formula & symmetry & case & method & average volume per atom [Å^3/atom] & measured \\
\hline
tetragonal intermetallic PtNi$_{4}$Al$_{5}$ & P4/mmm & - & GGA-PBEsol & 12 & - \\
orthorhombic BaSc$_{2}$S$_{2}$Se$_{2}$ & Cccm & - & vdW-DF3-opt1 & 29 & - \\
rhombohedral molybdenum disulfide & - & +3% strain applied along the [11$\bar{2}$0] axis & SevenNet-0+D3(BJ) (machine-learned potential) & 17 & unstrained MoS2 (R3m): volume 17.61 Å³/atom (diffraction) \\
Cu3Ag & I4/mmm & - & PET-MAD-S 1.6 (machine-learned potential) & 13 & - \\
tetragonal cesium lead iodide & I4/mcm & - & r²SCAN & 49 & CsPbI3 (Pnma): volume 44.39 Å³/atom (293 K, diffraction) \\
monoclinic Na$_{2}$LaScSeS$_{3}$ & Pm & biaxial ε$_{∥}$ = +2%, (010) plane & GGA-PBEsol & 24 & - \\
orthorhombic Cu$_{2}$SiS$_{3}$ & Cmc2$_{1}$ & -1% strain applied along the [100] axis & B3LYP & 19 & - \\
CsCaAt3 & P63/mmc & - & PET-MAD-S 1.6 (machine-learned potential) & 51 & - \\
trigonal Mg$_{2}$Zn$_{4}$S$_{5}$Se & P3m1 & - & r²SCAN & 21 & - \\
rhombohedral CaCu$_{2}$Si (calcium copper silicide) & R$\bar{3}$m & - & r²SCAN & 18 & - \\
rhombohedral Cu$_{3}$Sn$_{2}$S$_{2}$ (copper tin sulfide) & R$\bar{3}$m & - & SG4 & 17 & - \\
orthorhombic intermetallic Ag$_{4}$ZnCuAl$_{2}$ & Cmmm & - & N12 & 16 & - \\